Computed values

We ran r2SCAN on HfMoO7Te (#14) (non-spin-polarized) and found that its calculated smallest valence-to-conduction band separation at the same k-point is 3.53 eV.
We ran r2SCAN on TbS2 (terbium disulfide) (#9) (remark: 4f levels left out) and found that its calculated smallest valence-to-conduction band separation at the same k-point is 1.82 eV.
When CuMn2LiAs2 (#129) is calculated with r2SCAN, the calculated smallest valence-to-conduction band separation at the same k-point is 1.00 eV.
When LiAsSe2 (#9) is calculated with r2SCAN, the calculated smallest valence-to-conduction band separation at the same k-point is 1.03 eV. When it is measured, the band gap is 1.11 eV (powder).
We ran HSE06 on BaSrTi2O6 (BST 50/50) (#225) and found that its calculated smallest valence-to-conduction band separation at the same k-point is 3.31 eV, its crystallographic density Dx is 5.67 g/cc and its ΔE vs. competing phases is 13 meV per atom. Experiment gives BaSrTi2O6 (alloy, Pm-3m) a smallest direct gap of 3.96 eV (film, optical transmittance).
When CaC2O5 (Fdd2) is calculated with HSE06, the calculated smallest valence-to-conduction band separation at the same k-point is 7.21 eV.
We ran HSEsol on AuRb2As (#63) and found that its calculated smallest valence-to-conduction band separation at the same k-point is 1.47 eV, its crystallographic density Dx is 5.74 g/cc and its ΔE vs. competing phases is -46 meV per atom.
When cubic PMW is calculated with HSE06, the calculated smallest valence-to-conduction band separation at the same k-point is 3.83 eV.
We ran r2SCAN on RbAgSe (P63/mmc) and found that its calculated smallest valence-to-conduction band separation at the same k-point is 0.56 eV.
We ran HSE06 on NO2I (#59) and found that its calculated smallest valence-to-conduction band separation at the same k-point is 2.57 eV.
When C6H4O2S2 (#2) is calculated with r2SCAN+D4, the calculated smallest valence-to-conduction band separation at the same k-point is 2.53 eV.
We ran HSE06 on AgBiS2 (silver bismuth disulfide) (#162) and found that its calculated smallest valence-to-conduction band separation at the same k-point is 0.95 eV.
When Y4Ca3Te5Cl8 (#12) is calculated with r2SCAN, the calculated smallest valence-to-conduction band separation at the same k-point is 1.41 eV.
When BaMgSiO4 (P63) is calculated with HSE06, the calculated smallest valence-to-conduction band separation at the same k-point is 5.90 eV.
When LiSi2B (#136) is calculated with r2SCAN, the calculated smallest valence-to-conduction band separation at the same k-point is 0.42 eV.
We ran HSE06 on GaInLi2S4 (#7) and found that its calculated smallest valence-to-conduction band separation at the same k-point is 3.69 eV.
We ran HSE06 on Hg3OCl2 (#74) and found that its calculated smallest valence-to-conduction band separation at the same k-point is 1.78 eV.
We ran r2SCAN+U on Sr3Mn2O7 (I4/mmm) and found that its calculated smallest valence-to-conduction band separation at the same k-point is 1.06 eV.
We ran r2SCAN on Be3Cu2Se4 (#5) and found that its calculated smallest valence-to-conduction band separation at the same k-point is 1.79 eV.
When Pb(OH)I (P3m1) is calculated with HSE06, the calculated smallest valence-to-conduction band separation at the same k-point is 3.55 eV.
We ran PBE on ReGa2Ge (P21/c) and found that its calculated smallest valence-to-conduction band separation at the same k-point is 0.31 eV.
When Be11B2C5 (#156) is calculated with HSE06, the calculated smallest valence-to-conduction band separation at the same k-point is 3.56 eV.
When TlSe-type TlInS2 (I4/mcm) is calculated with r2SCAN+rVV10, the calculated smallest valence-to-conduction band separation at the same k-point is 1.14 eV. In the lab, TlInS2 (monoclinic layered, C2/c) shows a smallest direct gap of 2.28 eV (300 K, optical measurements).
When Ca3Bi2 (tricalcium dibismuthide) (#164) is calculated with r2SCANh, the calculated smallest valence-to-conduction band separation at the same k-point is 1.51 eV and the crystallographic density Dx is 5.00 g/cc.
We ran HSE06 on Rb4LiAgO4 (C2/m) and found that its calculated smallest valence-to-conduction band separation at the same k-point is 3.00 eV.
We ran PBE on chalcopyrite BeCN2 and found that its calculated smallest valence-to-conduction band separation at the same k-point is 3.85 eV.
We ran HSE06 on PbCsIO6 (#149) and found that its calculated smallest valence-to-conduction band separation at the same k-point is 3.23 eV.
When InSc2KS4 (#10) is calculated with HSEsol, the calculated smallest valence-to-conduction band separation at the same k-point is 1.52 eV, the crystallographic density Dx is 3.49 g/cc and the ΔE vs. competing phases is 40 meV per atom.
When MoThCs2O6 (#225) is calculated with HSE06, the calculated smallest valence-to-conduction band separation at the same k-point is 3.21 eV, the crystallographic density Dx is 7.25 g/cc and the ΔE vs. competing phases is 317 meV per atom.
When FeCrO4 (I-4) is calculated with HSE06, the calculated smallest valence-to-conduction band separation at the same k-point is 1.64 eV.
We ran HSE06 on LuHBr2 (#160) and found that its calculated smallest valence-to-conduction band separation at the same k-point is 4.71 eV.
We ran HSE06 on MgZn3TeS3 (Cm) and found that its calculated smallest valence-to-conduction band separation at the same k-point is 2.89 eV.